DFT results

[r²SCAN+rVV10] strontium carbide-II (C2/c, no. 15): formation energy = -0.14 eV per atom [lab value: SrC2 (tetragonal, I4/mmm): formation enthalpy -84.5 kJ/mol (298 K)]
[r2SCAN] MnFeHfN3 (Pm): net magnetic moment = 0.00 μB per atom
[r2SCAN] Co2GaB (Cmcm): volume = 10.0 Å³ per atom
[r2SCAN] NbMn2GaC2 (P6_3/mmc, no. 194): density = 7.17 g/cm³, energy above competing phases = 60 meV/atom, cohesive energy = 5.43 eV/atom, states at Fermi level = 0.46 per eV per atom
[r2SCAN] Ba2PbWO6 (Fm-3m): formation energy = -2.51 eV per atom
[r²SCAN+rVV10] CoScVS4 (P4_122, no. 91): largest atomic moment = 1.66 μB, magnetisation = 0.27 T, size of the spin polarisation at Fermi level = 100 %, lead of parallel spins over the best other order = 4 meV per magnetic atom
[r²SCAN+rVV10] GaNbWS5 (P3, no. 143) (remark: the magnetic order is undecided): net magnetic moment = 0.01 μB per atom
[G0W0's levels and their symmetry (from r²SCAN, with HSE06's spin-orbit coupling)] Li2CdGe (F-43m, no. 216), start: r²SCAN: margin of the class by G0W0 = 0.20 eV, inversion energy by G0W0 (negative if inverted) = 0.20 eV
[r²SCAN+rVV10] AgGa2As (I4/mcm, no. 140): volume = 18.3 Å³ per atom
[r²SCAN+rVV10] Er2TiS5 (P21/m) (remark: 4f moments left out): net magnetic moment = 0.00 μB per atom
[r2SCAN] LiSiBO4 (Pc, no. 7): volume = 9.4 Å³ per atom [lab value: LiSiBO4 (I-4): volume 9.29 Å³/atom (diffraction)]
[rev-vdW-DF2] PdSiS3 (C2/m, no. 12): net magnetic moment = 0.00 μB per atom
[r2SCAN] YAgOTe (P4/nmm): bulk modulus = 77 GPa
[r²SCAN+rVV10] CaLa2ZrSe6 (Pnnm, no. 58): net magnetic moment = 0.00 μB per atom
[r2SCAN] La3LuO6 (P-6m2): net magnetic moment = 0.00 μB per atom
[HSE06] NiInO3 (R3, no. 146): theoretical band gap = 2.00 eV
[r2SCAN] Co3Ni(20-21) surface (P6_3/mmc, no. 194): work function = 4.77 eV
[r2SCAN] ordered CuIn0.4Ga0.5Al0.1S2 (I-4, no. 82): density = 4.48 g/cm³, energy above competing phases = 5 meV/atom, cohesive energy = 3.84 eV/atom
[r2SCAN] FeNbTe (F-43m, no. 216): volume = 17.6 Å³ per atom
[r2SCAN] HfMn7Co16Si8 (Fm-3m): largest atomic moment = 3.18 μB, magnetisation = 1.21 T, size of the spin polarisation at Fermi level = 100 %, lead of parallel spins over the best other order = 52 meV per magnetic atom
[r²SCAN+DMFT on the frontier bands at 600 K with U = 3.1 eV and J = 0.29 eV, paramagnetic] Sr2MoO4 (Cmce, no. 64), u: 3.1, j: 0.29, bands: r2scan, kelvin: 600: paramagnet's gap by DMFT on the frontier bands = 0.0 eV, paramagnet's lasting local moment along one axis by DMFT on the frontier bands = 1.7 μB [lab value: Sr2MoO4 (I4/mmm): band gap 0 eV (a metal, no gap)]
[HSE06] Al2As3F15 (P31m): theoretical least direct gap = 7.21 eV, theoretical band gap with spin-orbit coupling = 7.11 eV
[r²SCAN+U] SrMn3O4 (Cm, no. 8): largest atomic moment = 3.98 μB, magnetisation = 0.00 T, lead of parallel spins over the best other order = -180 meV per magnetic atom
[r²SCAN+U+rVV10] SnVF4 (Pc, no. 7) (remark: the magnetic order is undecided): net magnetic moment = 0.34 μB per atom